According to r²SCAN0, triclinic AsBa2Cs2KO12W2 (P-1, triclinic) has a static dielectric constant ε0 of 7.6. According to DFT-r2SCAN, triclinic calcium zirconium oxide (Ca2Zr7O16) (P1, triclinic) has a static dielectric constant ε0 of 20.4. At the r²SCAN, with HSE06's ε∞ level, monoclinic calcium ruthenium oxide (Ca2Ru2O7) (P21, monoclinic) shows a static dielectric constant ε0 of 28.4. At the r²SCANh level, rhombohedral aluminum perrhenate (R3c, rhombohedral) shows a static dielectric constant ε0 of 4.3. When AgNbO3 (Pbcm) is measured, the static permittivity is 120 (powder, dielectric measurement at 1 MHz). According to r²SCAN+rVV10, rhombohedral silver niobate (R3c, rhombohedral) has a static dielectric constant ε0 of 55.2. According to r²SCAN+U, with HSE06's ε∞, BiNiO3 (P-1) has a static dielectric constant ε0 of 23.9. According to r²SCANh, triclinic bismuth zirconium titanium oxide (Bi8Zr3Ti5O28) (P1, triclinic) has a static dielectric constant ε0 of 53.2. At the HSEsol level, Li2Ti3Pt2AuIn3 (I-4m2) shows a static dielectric constant ε0 of 27.5.